Compound; Space group; measured; Theory; Remark; Result
A15 Mo3Si; #223; formation enthalpy -125.2 kJ/mol (single crystal, 298 K); r2SCAN+rVV10//rev-vdW-DF2; -; energy of formation -0.34 eV/atom
MoOBr4; #2; -; rev-vdW-DF2; "not checked against measurements; has imaginary modes"; energy of formation (from solid Mo and O₂ gas and Br₂ gas) -1.02 eV/atom
ZrN; #225; formation enthalpy -87 kcal/mol (298 K); optB86b-vdW on r2SCAN geometries; -; energy of formation -1.95 eV/atom
Mo2C; Pbcn; -; RPBE on r2SCAN geometries; -; energy of formation (against diamond) -0.18 eV/atom
CrB-type TaB; -; -; rev-vdW-DF2; not checked against measurements; energy of formation -0.82 eV/atom
IrI3; #70; -; r2SCAN+rVV10//rev-vdW-DF2; not checked against measurements; energy of formation (from solid Ir and I₂ gas) -0.50 eV/atom
Pt2Si3; #194; -; rev-vdW-DF2; has imaginary modes; energy of formation -0.48 eV/atom
Fe3C-type Pd3Si; -; formation enthalpy -252.3 kJ/mol; optB88-vdW//rev-vdW-DF2; counts from a falsely ferromagnetic state of an element; energy of formation -0.55 eV/atom
Pt7Zn12; #55; -; r2SCAN+rVV10//rev-vdW-DF2; not checked against measurements; energy of formation -0.53 eV/atom
A15 Nb3Al; -; formation enthalpy -0.2 eV/atom (powder, 298 K, Knudsen effusion vapour pressure); optB88-vdW//rev-vdW-DF2; -; energy of formation -0.17 eV/atom
Hf3P; P42/n; -; RPBE//rev-vdW-DF2; not checked against measurements; energy of formation (from solid Hf and black phosphorus) -0.77 eV/atom
Zr4Al3; #191; -; rev-vdW-DF2; -; energy of formation -0.47 eV/atom